DFT results

At the DFT-LDA level, Au₄AgIn (C2/m, No. 12) (-0.8% uniaxial strain along [001]) shows a DOS within ~0.2 eV of EF of 0.290 states/eV per atom, an E_strained − E_unstrained of 0.129 meV atom⁻¹ and an axial stress under uniaxial loading (tensile positive) of -0.590 GPa.

At the MACE-MPA-0+D3(BJ) (machine-learned potential) level, YAlO2S (P4mm) shows a cell volume per atom of 14.4 Å³ per atom.

According to GGA-PBEsol, Rb₃TeF (Pm3̄m, No. 221) (+3% biaxial strain in the (001) plane) (remark: without LO-TO splitting) has a highest phonon wavenumber at q = 0 (without LO–TO splitting) of 207 cm⁻¹.

At the r2SCAN meta-GGA level, CsRb₅Au₂C₈N₈ (P1, No. 1) shows a cell volume per atom of 22.8 Å³ per atom.

At the GGA-PBEsol level, Na₄AuIBrCl (P2/m, No. 10) shows a bulk modulus K of 21 GPa.

According to HISS, Zn₃LaAl₈ (P3m1, No. 156) (on the lattice of Mg3LaAl8) has a calculated bandgap of 0.00 eV.

According to r2SCAN meta-GGA, HfCoGa₅ (P4/mmm, No. 123) has an electrical resistivity at 300 K of 16.2 micro-ohm cm.

According to DFT-LDA, Cd₂HgZnTe₄ (Pm, No. 6) has a cell volume per atom of 32.0 Å³ per atom.

At the GGA-PBEsol level, CuNbVO₆ (P1, No. 1) shows a mean separation ⟨d⟩ between niobium and its 5 closest neighbors of 1.929 Å.

At the r2SCAN meta-GGA level, RuAsTe (P2₁/c, No. 14) (remark: without LO-TO splitting) shows a highest phonon wavenumber at q = 0 (without LO–TO splitting) of 294 cm⁻¹.

According to rMS-RPBEl, Mg₂Cd₃STe₄ (R3m, No. 160) has a formation enthalpy of -0.68 eV atom⁻¹.

At the HSE12 level, YPd₂Al (P6₃/mmc, No. 194) (at 6 GPa) shows a calculated bandgap of 0.00 eV.

At the r2SCAN meta-GGA level, BaRh₂Sn (R3̄m, No. 166) shows a cell volume per atom of 25.3 Å³ per atom.

According to RS-DDH+SOC, LaAgMo₂O₈ (I4̄, No. 82) (at 20 GPa) has a calculated bandgap of 3.30 eV.

According to BEEF-vdW, Mg₂AlB₆ (R3̄m, No. 166) has a cell volume per atom of 9.1 Å³ per atom.

According to GGA-PBEsol, K₃HCl₂ (P3̄m1, No. 164) has an effective mass of electrons of 0.47 m0.

At the HSE06 hybrid DFT level, MgZr₂Au₃ (P4/mmm, No. 123) shows a DOS within ~0.2 eV of EF of 0.539 states/eV per atom.

At the r2SCAN meta-GGA level, CsRbCa₂Bi₂ (P4mm, No. 99) shows a crystal density of 4.455 g/cc, an average nearest-neighbor distance of 3.462 Å, a lattice constant a of 5.500 Å, a c lattice constant of 8.829 Å and a ⟨d⟩ from the Bi site to its 4 NNs of 3.237 Å.

Experiment gives unstrained Se (P3121) an electron mobility of 2 cm²/(V s) (293 K). Experiment gives unstrained Se (metallic, P3121) a hole mobility of 5 cm²/(V s). According to PBEsol on HSE06 bands with spin–orbit coupling, trigonal Se (P3₁21, No. 152) (-2% biaxial strain in the (0001) plane) has a spherically averaged electron mobility μn (300 K) of 425.5 cm²/Vs, a mean electron mobility in the plane of strain at 300 K of 288.1 cm²/Vs, a μn (300 K, normal to strain plane) of 700.3 cm²/Vs, a hole mobility at 300 K averaged over x, y and z of 55.43 cm²/Vs, a mean mobility of holes parallel to the strained plane at 300 K of 34.89 cm²/Vs and a μh (300 K, perpendicular to the strained plane) of 96.50 cm²/Vs.

At the DFT-LDA level, InCl₃ (R3̄, No. 148) (at 3 GPa) shows a frequency of the lowest Γ-point optical mode (negative values denote imaginary frequencies) of 65.59 cm⁻¹.

According to r2SCAN meta-GGA, ZrHf₂W (P4/mmm, No. 123) has an in-plane ρλ product of 5.395 10⁻¹⁶ Ω m² and an out-of-plane (c-axis) ρλ product of 13.61 10⁻¹⁶ Ω m².

Experiment gives unstrained ZrGeO4 (I41/a) a volume of 10.41 Å³/atom (diffraction). At the r2SCAN meta-GGA level, ZrGeO₄ (Cmmm, No. 65) (+3% biaxial strain in the (001) plane) shows a cell volume per atom of 11.6 Å³ per atom.

According to PET-OMAD-S (machine-learned potential), BeGeAs₂ (I4̄2d, No. 122) has a bulk modulus K of 70 GPa.

At the GGA-PBEsol level, GaGeIO₆ (P312, No. 149) shows a formation enthalpy of -0.95 eV atom⁻¹.

At the r2SCAN meta-GGA level, InSn2Te3 (P-3m1) shows an out-of-plane (c-axis) ρλ product of 25.09 10⁻¹⁶ Ω m².

At the GGA-PBEsol level, Zr₃Pd₄BiAs₃ (I222, No. 23) (remark: doubtful) shows an average high-frequency dielectric constant of 19.86 and a polarization-averaged long-wavelength refractive index of 4.456.

At the r²SCAN+D3(BJ)-ATM level, ordered LuTe₀.₅S₀.₅ (R3m, No. 160) shows a DOS within ~0.2 eV of EF of 0.145 states/eV per atom.

At the GGA-PBEsol level, HfTiMoCu (P4mm) (on the lattice of HfTiMoPd) (remark: without LO-TO splitting) shows a highest phonon wavenumber at q = 0 (without LO–TO splitting) of 258 cm⁻¹.

At the HSE06 hybrid DFT level, LiCuIn₂Te₄ (I4̄2m, No. 121) shows an effective mass of electrons of 0.12 m0.

At the GGA-PBEsol level, Cu2HgSiSe2Te2 (Fmm2) shows a cell volume per atom of 24.6 Å³ per atom.

According to r2SCAN meta-GGA, PtNiSi₂ (P4mm, No. 99) has a lattice constant a of 3.287 Å, a c lattice constant of 4.831 Å, a crystal density of 9.860 g/cc and an average nearest-neighbor distance of 2.345 Å.

At the BEEF-vdW level, CaLaIn₄ (Imm2, No. 44) (-1% uniaxial strain along [100]) shows a DOS within ~0.2 eV of EF of 0.579 states/eV per atom, an E_strained − E_unstrained of 0.530 meV atom⁻¹ and an axial stress under uniaxial loading (tensile positive) of -0.595 GPa.